Computed values

Task: estimate the B3LYP result for Li₄AgBr₅ (I4/mmm) (at 2 GPa).
Answer: computed band gap 3.38 eV

Q: What does DFT (PBEsol) give for MnCoNi₆ (P4/mmm) (-0.8% biaxial strain in the (001) plane)?
A: The total magnetic moment per atom is 1.13 μB/atom.

Q: What does SevenNet-0 (machine-learned potential) give for YScB₂N₄ (Cm)?
A: The minimum optical phonon frequency ω_min at the Γ point (imaginary modes negative) is 82.47 1/cm.

Task: estimate the DFT (PBE) result for In₃SbP₂ (I4̄m2) (-0.5% biaxial strain in the (110) plane).
Answer: minimum optical phonon frequency ω_min at the Γ point (imaginary modes negative) 41.67 1/cm

Q: What does MEAM (force field) give for Ti (titanium) (P6/mmm) (at 2 GPa)?
A: The minimum optical phonon frequency ω_min at the Γ point (imaginary modes negative) is 72.15 1/cm.

Q: What does r2SCAN meta-GGA give for V₃B₂ (P4/mbm) (+1.5% shear strain between [001] and [100])?
A: The DOS within ~0.2 eV of E_F is 0.330 states/eV per atom, the strain-induced change in total energy is 1.550 meV atom⁻¹ and the τ is 3.382 GPa.

Task: estimate the rigid-ion Morse (force field) result for ZrSiO₄ (zirconium(IV) silicate) (Cmmm).
Answer: mean atomic volume 10.5 Å3/atom
Measurements on ZrSiO4 (I41/amd) find a volume of 10.93 Å³/atom (diffraction).

Task: estimate the LAK result for WMoCo3Ru3 (P-6m2).
Answer: DOS within ~0.2 eV of E_F 0.616 states/eV per atom

Task: estimate the r2SCAN meta-GGA result for TaW2Mo (P2/m) (+2% uniaxial strain along [010]).
Answer: mean atomic volume 16.3 Å3/atom

Task: estimate the PBE+D3(BJ) result for wurtzite mercury(II) selenide (on the lattice of CdSe) (remark: doubtful).
Answer: c44 8.45 GPa, polycrystalline Poisson's ratio ν (Hill average) 0.424, polycrystalline P-wave velocity 2.924 km s⁻¹, isotropic aggregate V_S 1.062 km s⁻¹ and θ_D from the mean sound velocity 117.1 K
When unstrained HgSe (F-43m) is measured, the Poisson's ratio is 0.361 (isotropic average of measured elastic constants) and the Debye temperature is 151 K.

Q: What does DFT-LDA give for 1T-iron dichloride?
A: The total magnetic moment per atom is 0.00 μB/atom.
As measured, FeCl2 (R-3m) has a saturation moment per atom of 1.467 μB (single crystal, in a saturating field, 4.2 K, saturation magnetisation above the metamagnetic transition).

Task: estimate the DFT-LDA result for FeO (iron monoxide) (Fm3̄m).
Answer: DOS within ~0.2 eV of E_F 0.739 states/eV per atom, spin polarization near the Fermi level -62.00 % and max. atomic spin moment m_s 3.370 μ_B
Experimentally, it has an ordered moment of 4.03 μB (for Fe, for the composition Fe₀.₉₉O, at 8 K, by neutron diffraction, on a powder).